Computed values

Compound; Space group; Case; experiment; Theory; Remark; Result
NaLiRh5CuAu4In20; Cm; (100) surface; -; DFT-r2SCAN; -; adsorption energy of whole CO2 in r2SCAN -0.86 eV
pyrochlore samarium pyrogermanate(4 1 1); -; -; -; DFT-r2SCAN; -; surface energy 1.8 J/m2
LuNiAl4; Cmcm; -; -; DFT-r2SCAN; -; "density 5.73 g/cm³; energy above competing phases 8 meV/atom; cohesive energy 4.44 eV/atom; states at Fermi level 0.30 per eV per atom"
SmTa26C27; Cm; -; -; DFT-r2SCAN; -; "density 13.88 g/cm³; energy above competing phases 124 meV/atom; states at Fermi level 0.28 per eV per atom"
Sn5Se4; P21/c; -; -; r²SCAN+rVV10; -; "shear modulus 11 GPa; Young's modulus 29 GPa"
LuCuZn2O4; R-3m; -; -; DFT-r2SCAN; -; magnetic moment 0.0 μB/atom
Cs2VSe3; C2/m; -; -; r²SCAN+rVV10; -; "mean surface energy of the equilibrium shape 0.23 J/m²; share of the equilibrium shape on its main form of face 33 %; flatness of the equilibrium shape 1.02; elongation of the equilibrium shape 1.25; sphericity of the equilibrium shape 0.89; formation energy of a 5 nm particle -1.213 eV per atom"
MgSn3; P3m1; -; -; DFT-r2SCAN; -; magnetic moment 0.0 μB/atom
Tl2TiO3; Pnma; start: r²SCAN; -; G0W0 from r²SCAN; -; "least direct gap by G0W0 from r2SCAN 3.10 eV; excess of the least direct gap over the band gap by G0W0 from r2SCAN 0.00 eV"
Li2Ga; P6/mmm; -; -; DFT-r2SCAN; -; "shear modulus 33.6 GPa; Young's modulus 76.9 GPa"
Ba29MoO32; Cmmm; -; -; DFT-r2SCAN; -; "shear modulus 32 GPa; Young's modulus 82 GPa"
zircon-type lutetium orthovanadate; I41/amd; -; bulk modulus = 147 GPa (powder, high-pressure X-ray diffraction in methanol-ethanol); r²SCAN+rVV10; -; bulk modulus 156 GPa
Ta2MnCo3; R-3m; -; -; the RPA on formation and cohesion (on r²SCAN's orbitals); from α-Mn and ferromagnetic hcp Co; formation energy by the RPA -0.16 eV per atom
HgBe2Te3; Pmn21; -; -; DFT-HSE06; -; "computed least direct gap 1.57 eV; computed band gap with spin-orbit coupling 1.43 eV"
Al6As4S3; Cmc21; -; -; r²SCAN+rVV10; -; formation energy -0.8 eV/atom
Zr3P(5 1 0); P42/n; -; -; DFT-r2SCAN; -; work function 3.4 eV
Zr7C4O2N2; P-3m1; -; -; DFT-r2SCAN; -; volume 13 Å³/atom
Ru14B9; P-6; (0001) surface; -; DFT-r2SCAN; -; surface energy 2.6 J/m2
Mg2CuZn3(21-31); R-3m; -; -; DFT-r2SCAN; -; work function 3.9 eV
Na15CuSi16O16N16; P1; -; -; DFT-r2SCAN; -; bulk modulus 108 GPa
reidite-type hafnium silicate; -; -; HfSiO4 (I41/amd): volume = 10.73 Å³/atom (diffraction); PBE0; -; volume 10 Å³/atom
ThAgAsO; Cmme; -; -; DFT-HSE06; -; computed band gap 0.8 eV
Li4Sr4Ga3AlN8; P1; -; -; DFT-r2SCAN; -; magnetic moment 0.0 μB/atom
Zr4As3; I-43d; compare: mixture; -; BEEF-vdW; -; "formation energy in BEEF-vdW -0.999 eV per atom; spread of the formation energy over BEEF-vdW's ensemble 0.159 eV per atom; spread of the energy above the mixture of its competing phases 25 meV per atom; share of the ensemble in which it lies below the mixture of its competing phases 5 %"